Computed values

* PdSrP [P-6m2]: GGA-PBEsol resistivity ρ at 300 K 22 micro-ohm cm
* rutile germanium dioxide, sheared by +4.5% between the [001] and [110] axes: r2SCAN meta-GGA total (electronic + ionic) dielectric constant 13; vs observed: unstrained GeO2 (P42/mnm): static permittivity 14.5 (single crystal, in the basal plane, infrared reflectance)
* Zn2Au4YLa5 [I4mm]: r2SCAN meta-GGA (remark: without LO-TO splitting) highest-frequency Γ mode without LO–TO splitting 144 cm^-1
* Co2Mo [Cmcm], at 15 GPa: MACE-MPA-0 (machine-learned potential) lowest q = 0 optical phonon frequency ν_opt (minus sign if imaginary) 109.2 cm^-1